Calculated properties

According to DFT (PBEsol), tetragonal Fe6PtNi (P4/mmm) (ε_[110] = +1.5%, uniaxial) has a density of states within about 0.2 eV of the Fermi energy of 0.971 states/eV per atom, a spin polarisation near the Fermi level of -57.58 %, a largest atomic spin magnetic moment of 2.709 μ_B, a total energy per atom referenced to zero strain of 0.542 meV atom⁻¹ and a σ_uniaxial (tensile > 0) of 0.731 GPa.
According to AM05, VHI (P63/mmc) (at 6 GPa) has a magnetic moment of 1.00 μB/atom.
According to PET-OMat-S (machine-learned potential), B1 lutetium(III) nitride (remark: without LO-TO splitting) has a highest-frequency Γ mode without LO–TO splitting of 172 cm-1. In experiments on LuN (Fm-3m), the highest zone-centre phonon is 273 cm⁻¹ (film, far-infrared FTIR).
At the LDA (VWN) level, TiNiSi2 (P4/mmm) (-2% biaxial strain in the (001) plane) shows a density of states within about 0.2 eV of the Fermi energy of 0.498 states/eV per atom and a mean Fermi speed of 4.152 10⁵ m/s.
According to DFT (PBEsol), orthorhombic TiNiAl2 (Pmc2_1) has a calculated band gap E_g of 0.00 eV.
According to AM05, CuCoNi2 (F-43m) has a magnetic moment of 0.64 μB/atom.
At the PBEsol+D3(BJ) level, zinc-blende ZnO (under biaxial strain of +2% in the (111) plane) shows a volume per atom of 11.9 Å^3/atom. Measurements on unstrained ZnO (P63mc) find a volume of 11.90 Å³/atom (293 K, diffraction).
According to hybrid DFT (HSE06), In2Ga2PAs2Sb (Pmm2) (+1.6% uniaxial strain along [001], other dimensions held) has a calculated band gap E_g of 0.51 eV.
At the DFT (PBE) level, a sheet of Zr3S2Se4 (same cell size and shape as Sn3S2Se4) (remark: doubtful) shows an electron affinity (EA) of 5.06 eV.
According to MACE-MPA-0 (machine-learned potential), orthorhombic Zr3WRu2Si3 (Amm2) (under biaxial strain of +1.5% in the (100) plane) has a volume per atom of 16.5 Å^3/atom.
At the SevenNet-0 (machine-learned potential) level, K2NiF4-type potassium tetrafluorocobaltate(II) shows a volume per atom of 16.0 Å^3/atom.
According to DFT (PBE), rhombohedral La2FeScO6 (R-3) (ε_[0001] = -3%, uniaxial) (remark: doubtful: the run may have ended in a false, metastable or unconverged electronic or spin state) has a unit-cell edge length a of 5.687 Å, a c-axis lattice parameter of 13.01 Å, a calculated density of 6.490 g/cm³, an average nearest-neighbor distance ⟨d_NN⟩ of 2.054 Å, a minimum first-shell distance around La of 2.433 Å and a longest center-to-vertex distance in the La coordination polyhedron of 2.433 Å.
At the PBE+U level, RhMn3O6 (P21/c) shows a formation enthalpy of -1.73 eV/atom.
At the rigid-ion Morse (force field) level, ZrSi2O6 (C222) (-2.4% biaxial strain in the (001) plane) shows a volume per atom of 17.5 Å^3/atom.
At the PBE+D3(BJ) level, cubic calcium difluoride (CaF2) (Fm-3m) (ε_[001] = +1%, uniaxial) shows a volume per atom of 13.7 Å^3/atom. Experimentally, unstrained CaF2 (Fm-3m) has a volume of 13.50 Å³/atom (100 K, diffraction).
At the DFT (PBE) level, monoclinic Ti3Mo3Si5 (Cm) (under 6 GPa pressure) shows a density of states within about 0.4 eV of the Fermi energy of 0.646 states/eV per atom.
At the DFT (PBEsol) level, orthorhombic TiGeO4 (Cmmm) (same cell size and shape as SiGeO4) shows a calculated E_g^dir of 1.477 eV.
At the DFT (LDA) level, cubic perovskite CaVO3 (under 6 GPa pressure) shows a volume per atom of 10.1 Å^3/atom.
According to SevenNet-0 (machine-learned potential), alpha-quartz SiO2 (P3221) has a Hill shear modulus of 43.27 GPa, a Young's modulus (Voigt–Reuss–Hill average) of 91.55 GPa, an elastic tensor component C11 of 82.44 GPa, an elastic tensor component C12 of -0.79 GPa, an elastic tensor component C13 of 13.56 GPa and an elastic tensor component C33 of 96.78 GPa. Experiment gives it a shear modulus of 44.3 GPa (295 K, Voigt-Reuss-Hill average of measured elastic constants), a Young's modulus of 76 GPa (quartz, single crystal, whisker, tensile along whisker axis), a C11 of 86.05 GPa (α-quartz, single crystal, 298 K, constant electric field), a C12 of 7 GPa (α quartz, single crystal, constant electric field), a C13 of 11.91 GPa (quartz, trigonal, single crystal, 298 K) and a C33 of 106.1 GPa (quartz, single crystal).
At the DFT (PBE) level, a sheet of niobium(IV) selenide (NbSe2) shows a lowest optical phonon frequency at Γ (imaginary shown as negative) of 122.2 cm-1.
At the DFT (PBE) level, rhombohedral BNT (NaBiTi2O6) (R3) shows a unit-cell edge length a of 5.512 Å, a c-axis lattice parameter of 13.84 Å, a calculated density of 5.795 g/cm³, an average nearest-neighbor distance ⟨d_NN⟩ of 1.976 Å and a d_min(Bi–any atom) of 2.321 Å. Experiment gives Na0.5Bi0.5TiO3 (alloy, rhombohedral perovskite, R3c) a density of 6.01 g/cm³ (ceramic, X-ray density, powder XRD Rietveld).
According to PET-OMat-S (machine-learned potential), hexagonal TaMoSe4 (P-6m2) (remark: doubtful: it includes the strain energy of another functional's geometry) has a formation enthalpy of -0.72 eV/atom.
At the PBE+D3 level, villiaumite (sodium fluoride) (+4.5% [001]/[110] shear strain) shows a calculated band gap E_g of 6.23 eV. In experiments on unstrained NaF (Fm-3m), the optical gap is 10.6 eV (lowest absorption peak).
At the SevenNet-0 (machine-learned potential) level, trigonal NbMo2CN2 (P3m1) shows a volume per atom of 10.7 Å^3/atom.